First-principles data

The (0001) facet of rhombohedral F1 Lu1 O1 (#166) (film thickness 6.2 Å) was studied in LAK, where its ionization potential equals 6.84 eV.

The (010) facet of orthorhombic As2 Ga3 P1 (#44) (film thickness 18.0 Å) was studied in DFT-PBE, where its ionization potential equals 4.96 eV.

Within PW91, the (11-20) facet of rhombohedral Bi2 Mg1 Ni2 Ti1 (#160) (film thickness 4.3 Å) is found to have an ionization potential of 4.15 eV.

Within DFT-PBE, the (010) facet of M'-YTaO4 (#13) (film thickness 5.4 Å) is found to have an ionization potential of 7.72 eV.

The (10-10) surface of wurtzite InP (P63mc) (7.3 Å film) was studied in HSE06@PBE, where its ionization potential equals 5.60 eV. When InP (phase not stated) is measured, the ionisation energy is 5.69 eV (photothreshold).

The (11-20) surface of Pb2SSe (R-3m) (8.6 Å film) was studied in DFT-r2SCAN, where its ionization potential equals 4.94 eV.

The (11-20) facet of trigonal ordered Cd0.25Zn0.75O (#156) (film thickness 4.9 Å) was studied in DFT (LDA), where its ionization potential equals 6.29 eV.

The (11-20) surface of InAlP2 (R3m) (8.0 Å film) was studied in DFT-HSE06, where its ionization potential equals 5.95 eV.

A sheet of 3R-MoS2 (2 layers thick) was studied in DFT-PBE (remark: doubtful), where its ionization potential equals 5.35 eV. When MoS2 (2H monolayer, P63/mmc) is measured, the ionisation energy is 6.02 eV (monolayer, UPS).

The (11-20) surface of CuPt-ordered InGaP2 (R3m) (8.0 Å film) was studied in LAK, where its ionization potential equals 5.69 eV.

A sheet of InGa7Se8 was studied in DFT-PBEsol, where its ionization potential equals 5.91 eV.

Within DFT (LDA), the (110) surface of beta-Y2Si2O7 (C2/m) (10.7 Å film) is found to have an ionization potential of 6.49 eV.

The (111) facet of cubic As1 Li3 (#221) (film thickness 4.5 Å) was studied in DFT-r2SCAN, where its ionization potential equals 4.25 eV.

The (100) facet of tetragonal O6 Sr2 Ti1 Zr1 (#87) (film thickness 11.2 Å) was studied in DFT-PBE, where its ionization potential equals 6.09 eV.

A sheet of rhombohedral ordered In0.5Ga0.5S (#160) (3 layers thick) was studied in vdW-DF (remark: doubtful), where its ionization potential equals 6.35 eV.

Within DFT-PBE, the (0001) facet of beta-Si3N4 (film thickness 7.3 Å) is found to have an ionization potential of 5.78 eV.

Within DFT-PBE, a neutral Sn antisite on the Se site (Sn_Se) (next to 1 Pt and 2 Sn) in a sheet of Pt1 S4 Se4 Sn2 Zr1 (supercell size: 36 atoms) (remark: doubtful) is found to have an ionization potential of 5.86 eV.

A sheet of Bi1 Sb1 Te3 was studied in DFT-PBE, where its ionization potential equals 5.10 eV.

The (10-10) facet of rhombohedral F6 In1 Sc1 (#148) (film thickness 8.1 Å) was studied in DFT-PBEsol (remark: doubtful: the cells may differ in a second way, such as a distortion that only some of them made, so their differences needn't come from the stated change), where its ionization potential equals 9.16 eV.

A sheet of Bi3 Sb1 Te6 was studied in PBEsol+D3(BJ), where its ionization potential equals 5.33 eV.

Within PBE0@PBE, the (11-20) facet of trigonal ordered Ga0.5Al0.5P (#156) (film thickness 3.9 Å) is found to have an ionization potential of 6.74 eV.

Within DFT-r2SCAN, the (10-10) facet of rhombohedral ordered Mg0.5Zn0.5Se (#166) (film thickness 4.4 Å) is found to have an ionization potential of 4.58 eV.

A sheet of rhombohedral ordered InSe0.5S0.5 (#160) (4 layers thick) was studied in HSE06@PBE (remark: doubtful), where its ionization potential equals 6.31 eV.

A sheet of Sc2Ge2S5 was studied in optB86b-vdW, where its ionization potential equals 6.07 eV.

The (100) facet of orthorhombic As1 Ga2 In1 P2 (#44) (film thickness 8.1 Å) was studied in DFT-PBEsol, where its ionization potential equals 5.17 eV.

Within HSE06@PBE, the (10-10) facet of hexagonal ZnS (film thickness 6.6 Å) is found to have an ionization potential of 6.79 eV. In the lab, ZnS (phase not stated) shows an ionisation energy of 7.5 eV.

A sheet of WMoTe4 (Cm) (1 layer) was studied in HSE06@PBE, where its ionization potential equals 4.85 eV.

Within DFT (LDA), the (100) surface of Si3C2Ge (C2) (15.2 Å film) is found to have an ionization potential of 4.95 eV.

The (110) facet of chalcopyrite AgInS2 (#122) (film thickness 6.2 Å) was studied in DFT-PBEsol, where its ionization potential equals 5.84 eV.

Pb substituting for Ga in a sheet of GaS (1 in 18) was studied in DFT-PBE (remark: doubtful), where its ionization potential equals 4.46 eV.

The (100) facet of tetragonal In1 N4 Sc2 Y1 (#119) (film thickness 11.7 Å) was studied in DFT-PBE, where its ionization potential equals 3.73 eV.

Within r2SCAN+D4, a sheet of Sb2Te3 (R-3m) (1 layer) is found to have an ionization potential of 5.01 eV.